Simulation summary

AlPS3Se (space group No. 1) (biaxial ε∥ = -0.8%, (001) plane) was studied in DFT (r2SCAN), where its volume equals 23.7 Å³/atom.

PdSiTe (space group No. 216) (with the lattice vectors of PdGeTe) was studied in DFT-PBEsol, where its electron-phonon coupling constant λ equals 0.221 and its electrons' mean free path at 300 K equals 10.05 nm.

La2InGaO6 (space group No. 148) was studied in MACE-MPA-0 (machine-learned potential), where its highest zone-centre vibration of the computed cell equals 629.3 cm⁻¹.

Within DFT-PBEsol, BaMgZrSe4 (space group P4/nbm) (+0.8% biaxial strain in the (001) plane) is found to have a volume of 31.4 Å³/atom.

Within AM05, Fr2AgScBr2Cl4 (space group I4/mmm) is found to have a volume of 30.7 Å³/atom.

Within DFT (LDA), NbRh5 (space group No. 65) ((001) in-plane biaxial strain of +2.4%, no out-of-plane cell relaxation) is found to have a density of states within about 0.2 eV of the Fermi level of 0.923 states/eV per atom.

Within DFT (r2SCAN), Ba2SnF8 (space group No. 12) is found to have a highest zone-centre vibration of the computed cell of 595.1 cm⁻¹.

HfRuFe4 (space group No. 216) was studied in WC, where its density of states within about 0.2 eV of the Fermi level equals 0.890 states/eV per atom, its spin polarisation near the Fermi level equals -21.63 % and its largest spin moment on one atom equals 2.389 μB.

Within MACE-MPA-0 (machine-learned potential), Co2Al3 (space group No. 164) is found to have a lowest optical phonon at the zone centre (negative if imaginary) of 176.8 cm⁻¹.

Within MACE-MPA-0 (machine-learned potential), LiHfPtIn (space group No. 216) (remark: without LO-TO splitting) is found to have a highest zone-center phonon frequency of 366 cm-1.

Within DFT-PBEsol, Sc2Sb (space group No. 129) is found to have a volume of 22.4 Å³/atom. Experiment gives it a volume of 23.09 Å³/atom (293 K, diffraction).

Ba2ZnF6 (space group No. 164) (ε_[0001] = +1.5%, uniaxial) was studied in HISS, where its theoretical smallest direct gap equals 9.430 eV.

Within hybrid DFT (HSE06), LiZn2GaSe4 (space group No. 121) is found to have a theoretical smallest direct gap of 2.723 eV and a hole mass (harmonic mean over directions) of 0.446 m_e.

Within DFT-PBEsol, Ca2SbF (space group Pmmn) is found to have a formation energy of -2.07 eV/atom.

NiCoO2 (space group R-3m) (+1.2% biaxial strain in the (0001) plane) was studied in rigid-ion Morse (force field), where its volume equals 13.5 Å³/atom.

Within DFT (r2SCAN), BAlIn2N3P (space group No. 38) is found to have a mean electron effective mass of 0.16 m_e.